Calculated properties

PdFeCl₄ [#82], magnetic configuration: parallel by HSE06 => net moment 0.67 μB per atom
TaNbCo₄ [#164] by AM05 => net moment 0.39 μB per atom
TiRhCoTl [#216] by r²SCAN => net moment 0.28 μB per atom
TaWCo6 [Pmm2], +2% biaxial strain in the (001) plane by MS-PBEl => net moment 0.38 μB per atom
hexagonal FeGe, +2.4% uniaxial strain parallel to [11-20] by r²SCAN => net moment 1.12 μB per atom [measured: unstrained FeGe (B20, P213): saturation moment per atom 0.5 μB (bulk, field-saturated helimagnet)]
Co₂Pt₃Ni₂ [#107] by HISS => net moment 0.98 μB per atom
Mn₂Rh₃Ge [#194] by LDA (remark: not the ground state) => net moment 1.41 μB per atom
Mn3Pt [Pm-3m] by WC (remark: not the ground state) => net moment 0.43 μB per atom
CuAl2O4 [Fd-3m], +1% uniaxial strain along [001] by HSE12 => net moment 0.14 μB per atom
CoPd₃ [#59], ↑↑↓↓ by PBEsol => net moment 0.00 μB per atom [measured: CoPd3 (alloy, Fm-3m): saturation moment per atom 0.85 μB (magnetic induction)]
ZnCrF₆ [#148] by r2SCAN+rVV10 => net moment 0.25 μB per atom
CrPt₅P [#123], uud state by LDA (VWN) => net moment 0.14 μB per atom
MnSb [Cmcm] by PBEsol => net moment 1.43 μB per atom [measured: MnSb (P63/mmc): saturation moment per atom 1.76 μB (extrapolated to 0 K)]
TiTaCo₃Ir [#160] by WC => net moment 0.14 μB per atom
Mn₂CuAu₃ [#65] by mTASK => net moment 0.00 μB per atom
SrIr₂O₆ [#162] by r²SCAN => net moment 0.23 μB per atom